Simulation summary

formula; symmetry; case; functional; remark; result; experimental value
Sr3HfSnO7; I4mm; -; MACE-MPA-0 (machine-learned potential); -; bulk modulus K 130 GPa; -
Se₂S; #4; under an applied pressure of 2 GPa; GLLB-SC; -; directional harmonic mean hole mass ⟨1/mh*⟩⁻¹ 0.886 m₀; -
Na₂BiFeO₄; #10; -; AM05; -; magnetic moment per atom 0.00 μ_B/atom; -
WAlO₄; #71; under an applied pressure of 20 GPa; r2SCAN meta-GGA; doubtful: the cells may differ in a second way, such as a distortion that only some of them made, so their differences needn't come from the stated change; mean atomic volume 9.4 Å^3/atom; WAlO4 (C2/m) at ambient pressure: volume = 9.78 Å³/atom (diffraction)
Zn7STe6; I-4m2; -; GGA-PBEsol; -; directional harmonic mean hole mass ⟨1/mh*⟩⁻¹ 0.201 m₀; -
FeNi₉Cu₂; #123; -; DFT-LDA; -; magnetic moment per atom 0.61 μ_B/atom; -
La₄Ti₃O₁₂; #148; -3% biaxial (112̄0) strain at constant perpendicular cell length; r2SCAN meta-GGA; -; "mean nearest-neighbour distance 1.998 angstrom; minimum distance from O to its nearest neighbors 1.839 angstrom; first-shell O bond distance (max.) 2.074 angstrom"; -
TiVO₄; #119; -; GGA-PBEsol; -; mean atomic volume 11.0 Å^3/atom; -
C4H7BrINTe2; Cc; at 9 GPa; GGA-PBEsol; -; electron band mass 0.85 m₀; -
YSeH; #187; -; GGA-PBEsol; -; "energy at which optical absorption first reaches 10 per micrometre 2.853 eV; reflectance R at λ = 589 nm 31.06 %; refractive index n (λ = 589 nm) 3.501; k (589 nm) 0.234; refractive index n (λ = 193 nm) 1.790; k (193 nm) 2.300"; -
TaMo3Se8; P-6m2; +0.8% biaxial strain in the (0001) plane; r²SCAN+D3(BJ); -; mean atomic volume 21.1 Å^3/atom; -
ordered W₀.₈Mo₀.₂N; #187; -; PET-OMat-S (machine-learned potential); -; bulk modulus K 359 GPa; -
Ni₅GaP; #123; +1.6% equibiaxial strain in (100); HSE06 hybrid DFT; -; calculated energy gap 0.00 eV; -
LuCrO4; C2/c; -; r2SCAN meta-GGA; -; mean Cr-site bond distance (CN = 4) 1.723 angstrom; -
La₂NiCu; #225; -; vdW-DF2; -; "electronic DOS in a window of about ±0.2 eV centered on the Fermi energy 1.013 states/eV per atom; average Fermi velocity 3.552 10⁵ m/s"; -
Ce₄Pt₃GeIn₂; #38; -; GGA-PBEsol; without LO-TO splitting; highest Γ-point phonon frequency 193 1/cm; -
HgInGa₄S₈; #111; -; PET-MAD-S 1.6 (machine-learned potential); doubtful: it relaxed to a cell whose proportions differ from the given one's by over 8%; mean atomic volume 22.9 Å^3/atom; -
GaPd6Te; P4/mmm; -; DFT-LDA; -; electronic DOS in a window of about ±0.2 eV centered on the Fermi energy 0.578 states/eV per atom; -
Cd₂HgS₂Te; #8; -; Stillinger-Weber (force field); -; lowest q = 0 optical phonon frequency ν_opt (minus sign if imaginary) 69.96 1/cm; -
C₁₀H₂₀MgO₁₂; #2; under an applied pressure of 0.5 GPa; r²SCAN+D3(BJ); doubtful; directional harmonic mean hole mass ⟨1/mh*⟩⁻¹ 4.127 m₀; -
Ba₂TiSnO₆; #123; -; r2SCAN meta-GGA; doubtful; directional harmonic mean hole mass ⟨1/mh*⟩⁻¹ 1.162 m₀; -
TaMoCo₅Pt; #1; -; r2SCAN meta-GGA; doubtful; mean atomic volume 12.4 Å^3/atom; -
Mo3Co3Cu; R3m; at 4 GPa; r2SCAN meta-GGA; -; "electronic DOS in a window of about ±0.2 eV centered on the Fermi energy 0.776 states/eV per atom; spin polarisation of the electronic states near the Fermi level -22.13 %; largest single-site spin moment (m_max) 1.697 μB"; -
Y₂Pd₂O₅; #84; -; r2SCAN meta-GGA; -; electron band mass 1.47 m₀; -
Co₃PdNi₄; #12; under an applied pressure of 10 GPa; r2SCAN meta-GGA; -; "electronic DOS in a window of about ±0.2 eV centered on the Fermi energy 0.844 states/eV per atom; spin polarisation of the electronic states near the Fermi level -70.20 %; largest single-site spin moment (m_max) 1.922 μB"; -
Sr₂NiPdTe₄; #12; -; r2SCAN meta-GGA; -; electronic DOS in a window of about ±0.2 eV centered on the Fermi energy 0.286 states/eV per atom; -
Hf₂Ag₂ZnF₁₄; #12; -; GGA-PBEsol; -; mean atomic volume 14.3 Å^3/atom; -
ScInGaTiO₆; #146; in the unit cell of ScInGaCrO₆; HSE06 hybrid DFT; doubtful; calculated energy gap 1.72 eV; -
CePd₂Zn₃; #191; -; DFT-LDA; -; magnetic moment per atom 0.14 μ_B/atom; -
WMoTe4; Amm2; -; DFT-LDA; doubtful: it includes the strain energy of another functional's geometry; E_form -0.18 eV/atom; -
Co₃Ni₅; #25; -; EAM (force field); -; mean atomic volume 11.0 Å^3/atom; -
Sc2Al2GaN5; R-3m; -; GGA-PBEsol; without LO-TO splitting; highest Γ-point phonon frequency 742 1/cm; -